## zircon-type ThGeO₄
r²SCAN+rVV10 results
volume: 14 Å³ per atom
experiment: volume = 14.24 Å³/atom (diffraction)

## cubic MnTh (No. 221)
r²SCAN results
maximum on-site magnetic moment: 4.02 μB
saturation magnetic polarisation Js: 0.77 T
absolute value of the spin polarization at EF: 49 %
energy by which FM order is favored over the best competing order: 47 meV per magnetic atom

## cubic Th₃P₄ (No. 220)
r²SCAN results
density ρ: 8.35 g/cc
energy above the lowest-energy combination of other phases: -97 meV per atom
cohesive energy (E_coh): 6.11 eV per atom
experiment: density = 8.44 g/cm³ (cubic, 298 K)

## Li3DyS3 (Pm), compare: mixture
LDA against the same mixture relaxed again results
formation energy with respect to competing phases (LDA): 47 meV per atom

## monoclinic Ba₂SiS₄ (No. 11)
PBE results
volume: 29 Å³ per atom

## elpasolite UNaCs₂Cl₆
r²SCAN+rVV10 results
remark: the magnetic order is undecided
maximum on-site magnetic moment: 2.68 μB
saturation magnetic polarisation Js: 0.11 T
energy by which FM order is favored over the best competing order: 0.0 meV per magnetic atom

## rhombohedral Bi₃LiO₆ (No. 146)
HSE06 results
calculated smallest direct band-gap energy Eg,dir: 3.38 eV

## tetragonal Zn₂SiSe₄ (No. 121)
HSEsol results
formation energy: -0.7 eV per atom